Compound	Symmetry	Case	experimental value	Method	Result
Ca2NbIrO6	Fm-3m, No. 225	-	-	DFT (r2SCAN)	Poisson's ratio (Voigt–Reuss–Hill average) 0.390
Cr6InP	Pm-3, No. 200	constrained to the Cr6AlP lattice	-	DFT-PBEsol	Poisson's ratio (Voigt–Reuss–Hill average) 0.303; polycrystalline P-wave velocity 7.621 km s⁻¹; transverse sound velocity v_t of the polycrystalline aggregate 4.053 km s⁻¹; θ_D from the mean sound velocity 602.7 K
BaPbGe2O6	Fm-3m, No. 225	constrained to the SrPbGe2O6 lattice	-	DFT (r2SCAN)	Poisson's ratio (Voigt–Reuss–Hill average) 0.240; polycrystalline P-wave velocity 6.869 km s⁻¹; transverse sound velocity v_t of the polycrystalline aggregate 4.015 km s⁻¹; θ_D from the mean sound velocity 592.2 K
As2Te3	C2/m	-	-	vdW-DF2	Poisson's ratio (Voigt–Reuss–Hill average) 0.291
MnCoPtAl	F-43m	-	-	DFT-PBEsol	Poisson's ratio (Voigt–Reuss–Hill average) 0.318; polycrystalline P-wave velocity 5.404 km s⁻¹; transverse sound velocity v_t of the polycrystalline aggregate 2.791 km s⁻¹; θ_D from the mean sound velocity 396.5 K
Sn3ZnS4	Pm-3m, No. 221	-	-	DFT-PBEsol	Poisson's ratio (Voigt–Reuss–Hill average) 0.309; polycrystalline P-wave velocity 4.435 km s⁻¹; transverse sound velocity v_t of the polycrystalline aggregate 2.333 km s⁻¹; θ_D from the mean sound velocity 277.9 K
Cs2ThCl6	Fm-3m, No. 225	-	-	DFT (r2SCAN)	Poisson's ratio (Voigt–Reuss–Hill average) 0.289; polycrystalline P-wave velocity 2.148 km s⁻¹; transverse sound velocity v_t of the polycrystalline aggregate 1.171 km s⁻¹; θ_D from the mean sound velocity 118.5 K
cubic germanium telluride	Fm-3m, No. 225	under 2 GPa pressure	GeTe (rhombohedral, R3m) at ambient pressure: Poisson's ratio 0.25 (ceramic, 300 K, derived from ultrasonic sound velocities)	DFT (LDA)	Poisson's ratio (Voigt–Reuss–Hill average) 0.201